{"formula": "Mn4CaO8", "sg": "P2_1/c", "xc": "r²SCAN+U", "calculated least direct gap [eV]": 1.40}
{"formula": "β-TiLi2O3", "sg": "C2/c", "xc": "HSE", "calculated least direct gap [eV]": 5.04, "density [g/cm³]": 3.46, "energy above competing phases [meV/atom]": -49, "experiment": "density = 3.46 g/cm³"}
{"formula": "orthorhombic V2O5", "sg": "Pmmn", "xc": "HSE", "calculated least direct gap [eV]": 3.62, "experiment": "smallest direct gap = 2.3 eV (powder, diffuse reflectance)"}
{"formula": "cubic double perovskite TaAlSr2O6", "xc": "HSEsol", "calculated least direct gap [eV]": 5.25, "calculated band gap with spin-orbit coupling [eV]": 5.15, "density [g/cm³]": 6.91, "energy above competing phases [meV/atom]": -67}
{"formula": "zinc-blende ZnTe", "xc": "HSE", "calculated least direct gap [eV]": 2.24, "calculated band gap with spin-orbit coupling [eV]": 1.93, "experiment": "band gap = 2.2 eV (cubic, 298 K), band gap = 2.26 eV (cubic, 300 K)"}
{"formula": "ZnCdTe2", "sg": "I-42d", "xc": "HSEsol", "calculated least direct gap [eV]": 1.81, "calculated band gap with spin-orbit coupling [eV]": 1.51, "density [g/cm³]": 5.84, "energy above competing phases [meV/atom]": 3}
{"formula": "Zn4SeS3", "sg": "R3m", "xc": "HSE", "calculated least direct gap [eV]": 2.64, "density [g/cm³]": 4.37, "energy above competing phases [meV/atom]": 10}
{"formula": "CdLu2O4", "sg": "Fd-3m", "xc": "r²SCAN0", "calculated least direct gap [eV]": 4.93, "density [g/cm³]": 8.60, "energy above competing phases [meV/atom]": 47}
{"formula": "CrO5P", "sg": "Pnma", "xc": "HSE", "calculated least direct gap [eV]": 3.18}
{"formula": "GaBe2CuS4", "sg": "I-4", "xc": "HSE", "calculated least direct gap [eV]": 3.38}
{"formula": "GaScO3", "sg": "Pna2_1", "xc": "HSE", "calculated least direct gap [eV]": 5.41}
{"formula": "NaSbI4", "sg": "P2/c", "xc": "HSE", "calculated least direct gap [eV]": 2.71}
{"formula": "InAuZr", "sg": "F-43m", "xc": "HSE", "calculated least direct gap [eV]": 0.89}
{"formula": "VSb3O7", "sg": "P-1", "xc": "GGA-PBEsol", "calculated least direct gap [eV]": 2.30}
{"formula": "Ag2KAsO4", "sg": "I-42m", "xc": "r²SCAN", "calculated least direct gap [eV]": 1.51}
{"formula": "BaSrZr2O6", "sg": "I4mm", "xc": "HSE", "calculated least direct gap [eV]": 4.80}